Mg4VO5 (space group I4/m); HSE06 (remark: not the ground state); maximum spin magnetic moment on a single atom 2.376 μB
MgHg2MnTe4 (magnesium mercury manganese telluride) (space group P-4m2); HSE06 (remark: not the ground state); maximum spin magnetic moment on a single atom 4.658 μB
K2MoF5 (potassium molybdenum fluoride) (space group P4/mmm); TPSS (remark: not the ground state); maximum spin magnetic moment on a single atom 2.557 μB
SrCuO6I (space group P312), +1.5% uniaxial strain along [1-100]; PBEsol; maximum spin magnetic moment on a single atom 0.911 μB
FrRuF6 (francium ruthenium fluoride) (space group R-3); HSE12; maximum spin magnetic moment on a single atom 1.931 μB
Dy4Pt4BiSb3 (space group P-43m); PBEsol+U+SOC; maximum spin magnetic moment on a single atom 4.896 μB; maximum on-site orbital magnetic moment (absolute value) 2.833 μB
NaIrF6 (sodium iridium fluoride) (space group R-3m); r2SCAN; maximum spin magnetic moment on a single atom 1.055 μB
Ba2CuNiO4 (barium copper nickel oxide) (space group C2/m), -3% biaxial strain in the (001) plane; r2SCAN+rVV10; maximum spin magnetic moment on a single atom 0.559 μB; energy difference ΔE with respect to the unstrained lattice 19.30 meV per atom; mean in-plane stress σ_∥ (positive = tensile) -6.960 GPa
LuDyO4 (lutetium dysprosium oxide) (space group Cm); HSE12s; maximum spin magnetic moment on a single atom 4.929 μB
Li2CrInO4 (space group C2/m); PBEsol+U; maximum spin magnetic moment on a single atom 2.888 μB
CdVAlO4 (cadmium vanadium aluminum oxide) (space group Imma); AM05+U; maximum spin magnetic moment on a single atom 1.928 μB
FeF4 (iron(IV) fluoride) (space group Cmmm), +1.5% uniaxial strain along [100], other dimensions held; r2SCAN (remark: not the ground state); maximum spin magnetic moment on a single atom 3.191 μB
NaRuF6 (sodium ruthenium fluoride) (space group R-3), +0.5% biaxial strain in the (0001) plane; LDA; maximum spin magnetic moment on a single atom 2.030 μB
Fr2MoCuI6 (space group Fm-3m), at 1 GPa; PBEsol+U (remark: not the ground state); maximum spin magnetic moment on a single atom 2.359 μB
wolframite-type nickel tungsten oxide, +1.5% biaxial strain in the (010) plane, other dimensions held; B1WC (remark: not the ground state); maximum spin magnetic moment on a single atom 1.699 μB; vs measured: unstrained NiWO4 (P2/c): ordered moment 2.25 μB (single crystal, for Ni, single-crystal neutron diffraction)
MnHgCl2 (manganese mercury chloride) (space group C2/m), +2.4% biaxial strain in the (010) plane, other dimensions held; SOGGA11-X; maximum spin magnetic moment on a single atom 4.580 μB
Ba-Fe-Cd compound Ba2FeCd (space group R3m); PBEsol; maximum spin magnetic moment on a single atom 2.618 μB
Ba2CrO6Sb (space group Fm-3m), -0.75% biaxial strain in the (111) plane; TASK; maximum spin magnetic moment on a single atom 2.845 μB
NaFePb2O6 (sodium iron lead oxide) (space group R3); HSE06; maximum spin magnetic moment on a single atom 2.687 μB
CaMnF6 (calcium manganese fluoride) (space group R-3), +1.5% biaxial strain in the (0001) plane; r2SCAN; maximum spin magnetic moment on a single atom 2.568 μB; energy difference ΔE with respect to the unstrained lattice 0.303 meV per atom; mean in-plane stress σ_∥ (positive = tensile) 0.216 GPa
Sr2CrNbO6 (strontium chromium niobium oxide) (space group C2/m), +2% uniaxial strain along [010]; r2SCAN (remark: not the ground state); maximum spin magnetic moment on a single atom 2.484 μB; energy difference ΔE with respect to the unstrained lattice 3.937 meV per atom; applied uniaxial stress (σ > 0 for tension) 5.143 GPa
AlBiLaO6Ti (space group R3); HSE03; maximum spin magnetic moment on a single atom 0.726 μB
KRuF6 (potassium hexafluororuthenate(V)) (space group P312); r2SCAN; maximum spin magnetic moment on a single atom 1.843 μB
VInF3 (vanadium indium fluoride) (space group Pm-3m), -3% biaxial strain in the (111) plane; rMS-RPBEl; maximum spin magnetic moment on a single atom 2.672 μB; energy difference ΔE with respect to the unstrained lattice 6.148 meV per atom; mean in-plane stress σ_∥ (positive = tensile) -2.052 GPa